{"formula": "vacancy-ordered double perovskite Rb₂PtCl₆", "sg": "Fm3̄m", "measured": "volume 26.81 Å³/atom (diffraction)", "xc": "DFT (PBE)", "volume [Å³/atom]": 29.3}
{"formula": "Mg2TiGeO6", "sg": "R3", "xc": "SevenNet-l3i5 (machine-learned potential)", "formation energy [eV/atom]": -2.52}
{"formula": "Sn₂Ge₂H", "case": "atomically thin sheet, with F for the outermost H", "xc": "rVV10", "theoretical band gap [eV]": 0.00}
{"formula": "ZrTiO4", "sg": "Pc", "measured": "ZrTiO4 (alloy, Pbcn): band gap 3.65 eV (diffuse reflectance at room temperature)", "xc": "HSE06 hybrid DFT", "theoretical band gap [eV]": 4.48}
{"formula": "Hf₂Ta₃NbC₆", "sg": "Pm", "case": "neutral Hf vacancy (VHf) (site 2 of 2), 24-atom cell, from the pure elements", "xc": "DFT (PBEsol)", "formation energy [eV]": 6.63}
{"formula": "La₂NiSi₃(112̄0) surface", "sg": "P6̄m2", "case": "8.1 Å film", "xc": "DFT-LDA", "work function [eV]": 3.80}
{"formula": "rock-salt ZrN(001) surface", "case": "6.8 Å film", "measured": "ZrN (Fm-3m): work function 3.9 eV", "xc": "rVV10", "work function [eV]": 2.63}
{"formula": "HfZr3O8", "sg": "Immm", "case": "(010) surface, 10.4 Å film", "xc": "B3LYP", "ionization potential [eV]": 8.17}
{"formula": "Ge₅Si₃", "sg": "R3m", "case": "neutral Si vacancy (VSi) (site 5 of 6), 48-atom cell", "xc": "DFT-LDA", "theoretical gap between filled and empty levels [eV]": 0.000}
{"formula": "Mg₃Zn₅O₈", "sg": "Cm", "case": "neutral Mg-on-Zn antisite (MgZn) (site 2 of 4), 32-atom cell", "xc": "DFT (PBEsol)", "theoretical widest gap near the Fermi level [eV]": 1.808, "theoretical gap between filled and empty levels [eV]": 1.808}
{"formula": "NaBiS₂(112̄0) surface", "sg": "R3̄m", "case": "4.1 Å film", "xc": "rSCAN", "ionization potential [eV]": 5.13}
{"formula": "nickeline (NiAs)", "sg": "P63/mmc", "case": "(10-10) surface, 9.4 Å film", "xc": "r2SCAN meta-GGA", "surface energy [J/m2]": 0.94}